| formula | space group | observed | method | remark | atomic volume [Å³ per atom] |
|---|---|---|---|---|---|
| WMo3S6Te2 | Pm | - | optB88-vdW | - | 20.7 |
| HgZnS2 | R3m | - | PET-OMat-S (machine-learned potential) | - | 23.4 |
| Sn4Se7S | R3m | - | PET-OMAD-S (machine-learned potential) | - | 25.6 |
| delafossite CuInO2 | R-3m | volume = 13.60 Å³/atom (diffraction) | r²SCAN | - | 13.7 |
| Cd6SeS5 | Cm | - | GGA-PBEsol | - | 25.2 |
| GaSc3O6 | R3 | - | GGA-PBEsol | - | 11.1 |
| Si2CO2 | I-4m2 | - | MACE-MPA-0+D3(BJ) (machine-learned potential) | doubtful: it relaxed to a cell whose proportions differ from the given one's by over 8% | 11.8 |
| HfO2 | P42/nmc | HfO2 (P21/c): volume = 11.53 Å³/atom (diffraction) | MACE-MPA-0 (machine-learned potential) | - | 11.3 |
| K2NaCl3 | P-3m1 | - | PET-MAD-S 1.6+D3(BJ) (machine-learned potential) | - | 27.0 |
| wurtzite ZnSe | P63mc | volume = 22.39 Å³/atom (diffraction) | PBE+D3(BJ) | - | 23.3 |
| Ge3Si7 | Imm2 | - | GGA-PBE | - | 21.3 |
| Ti2Ni2SiGe | Pmn21 | - | GGA-PBE | - | 13.6 |